Computed values

## MgCu7 (space group Fm-3m)
DFT-r2SCAN results
field gradient Vzz (Mg): 0.00 ×10²¹ V/m²

## stannous metaphosphate (space group P2_1/c)
r2SCAN+rVV10 results
volume: 14.4 Å³ per atom

## NbON (space group C2/m)
DFT-r2SCAN results
volume: 13.4 Å³ per atom
experimental value: NbON (P21/c): volume = 10.65 Å³/atom (diffraction)

## 1T-nickel ditelluride (space group P-3m1)
r2SCAN+rVV10 results
mean Bader charge (Ni): 0.07 e
mean Bader charge (Te): -0.03 e

## RbAgCdCl4 (space group P2_1/m)
DFT-HSE06 results
calculated band gap: 3.78 eV

## ZrF4·3H2O (space group P-1)
DFT-HSE06 results
calculated least direct gap: 7.73 eV
calculated band gap with spin-orbit coupling: 7.65 eV

## ZnV2O(PO4)2 (space group Pnma)
r2SCAN+U results
shear modulus: 45.6 GPa
Young's modulus: 116 GPa
Poisson ratio: 0.27
density: 3.89 g/cm³
hydrostatic bulk modulus: 58.1 GPa
universal anisotropy index: 2.9

## Yb2Ni12As7 (space group P-6)
DFT-r2SCAN results
band centre from the Fermi level (filled shells, As 4s): -12.60 eV
electrons per atom (filled shells, As 4p): 3.8
band centre from the Fermi level (filled shells, As 4p): -5.02 eV